Calculated properties

DFT-HSE06 predicts that CaZrTi2O7 (calcium zirconium titanium oxide) (C2) has an atomic volume of 14 Å³ per atom. DFT (LDA) predicts that P2Br3I3 (P-6) (under an applied pressure of 3 GPa) has an atomic volume of 27 Å³ per atom. DFT-r2SCAN predicts that Ti2NbN3 (titanium niobium nitride) (Immm) has an atomic volume of 10 Å³ per atom. rigid-ion Morse (force field) gives BaTi2O5 (barium titanium oxide) (Pnma) (biaxially strained by +1.5% in the (100) plane) an atomic volume of 14 Å³ per atom. When unstrained BaTi2O5 (C2) is measured, the volume is 12.70 Å³/atom (293 K, diffraction). rVV10 predicts that NOCl (Pnma) (at 4 GPa) has an atomic volume of 15 Å³ per atom. SevenNet-0 (machine-learned potential) gives CuCrTe2 (copper chromium telluride) (R-3m) (under an applied pressure of 2 GPa) an atomic volume of 25 Å³ per atom. PET-OMat-S (machine-learned potential) gives Ti3SnO8 (titanium tin oxide) (P2) an atomic volume of 11 Å³ per atom. PET-MAD-S 1.6 (machine-learned potential) gives TiIrSi (titanium iridium silicide) (Pnma) an atomic volume of 14 Å³ per atom. HISS predicts that Sr2ZnPBi (P2_1/m) has an atomic volume of 31 Å³ per atom. MACE-MPA-0 (machine-learned potential) gives GeS2 (I-42d) an atomic volume of 25 Å³ per atom. When it is measured, the volume is 22.88 Å³/atom (diffraction). vdW-DF3-opt1 gives Ti4PbSn (P-6m2) an atomic volume of 18 Å³ per atom. DFT-HSE06 gives Fe3As (iron arsenide) (Pm-3m) an atomic volume of 13 Å³ per atom. TM predicts that In (I4/mmm) ([001] axis strained uniaxially by +2%) has an atomic volume of 25 Å³ per atom. Experiment gives unstrained In (I4/mmm) a volume of 26.02 Å³/atom (diffraction). DFT-HSE06 predicts that Cs6H2ClF3 (Cm) has an atomic volume of 32 Å³ per atom. DFT-HSE06 gives CdHg3MgSe5 (Imm2) an atomic volume of 29 Å³ per atom. DFT-PBEsol predicts that Y3Al3Ta2O14 (yttrium aluminum tantalum oxide) (C2) has an atomic volume of 14 Å³ per atom. SevenNet-0+D3(BJ) (machine-learned potential) gives Ba2BiNbO6 (barium bismuth niobium oxide) (C2/m) an atomic volume of 16 Å³ per atom. DFT-PBEsol predicts that SrNi2SiGe (I4mm) has an atomic volume of 17 Å³ per atom. PET-OMat-S (machine-learned potential) gives Hg3S2Se (P-4m2) (P-4m2 atomic arrangement with 44% mixed pairs) an atomic volume of 28 Å³ per atom. DFT-PBEsol gives NaLi3ZrSe2S2 (Cmm2) an atomic volume of 26 Å³ per atom. DFT-PBEsol predicts that the V-Mo-Fe compound V5MoFe4 (P4/mmm) has an atomic volume of 12 Å³ per atom. DFT-r2SCAN gives the La-Co-Pb compound LaCoPb2 (Cmcm) an atomic volume of 25 Å³ per atom. MACE-MPA-0 (machine-learned potential) predicts that the Ta-Mo-Co-Al compound Ta2MoCo6Al3 (P4/mmm) has an atomic volume of 13 Å³ per atom. DFT-PBEsol predicts that Pb4HgSe5 (I4/mmm) has an atomic volume of 27 Å³ per atom. rVV10 predicts that C6H16Al2Cl4N2 (P-1) (under an applied pressure of 1 GPa) has an atomic volume of 10 Å³ per atom. DFT-r2SCAN predicts that NaTiHfTe4 (Cm) has an atomic volume of 31 Å³ per atom. DFT-HSE06 predicts that the Sc-Nb compound ScNb4 (C2/m) has an atomic volume of 19 Å³ per atom. PET-OMat-S (machine-learned potential) gives the Ru-Rh compound Ru5Rh3 (Im-3m) an atomic volume of 14 Å³ per atom. optB86b-vdW gives Kr (Fm-3m) an atomic volume of 45 Å³ per atom. SevenNet-l3i5 (machine-learned potential) gives Ba2MnGa2O6 (barium manganese gallium oxide) (R-3m) an atomic volume of 16 Å³ per atom. PET-MAD-S 1.6 (machine-learned potential) predicts that Y4HfN5 (yttrium hafnium nitride) (I4/m) has an atomic volume of 14 Å³ per atom. PET-OMAD-S (machine-learned potential) predicts that γ-brass Cu9In4 (under an applied pressure of 10 GPa) has an atomic volume of 13 Å³ per atom.